Computed values

## PrAgSb₂ [P4/nmm]
r2SCAN meta-GGA results
average DOS within approximately ±0.2 eV of the Fermi level: 0.695 states/eV per atom
spin polarisation in the vicinity of the Fermi level: 57.21 %
highest spin moment of any atom: 1.948 μB
measured: ordered moment 2.95 μB (for Pr, 1.4 K, neutron powder diffraction)

## CuSnAsS4 [Imma], neutral Cu-on-Sn antisite, 28-atom cell
r2SCAN+D3(BJ)-ATM results
remark: doubtful: the moment doesn't fit the electron count, so bands are partly filled on this k-mesh
calculated HOMO-LUMO gap: 0.000 eV

## Ti₃TaIn₂ [P-3m1]
r2SCAN meta-GGA results
ΔHf: -0.19 eV per atom

## Ca₃IrNi₆B₂ [C2/m], carbon atom occupying a boron lattice site, on 1 of 6 sublattice sites
HSE06 hybrid DFT results
remark: doubtful: it includes the strain energy of another functional's geometry
ΔE_sub: 0.85 eV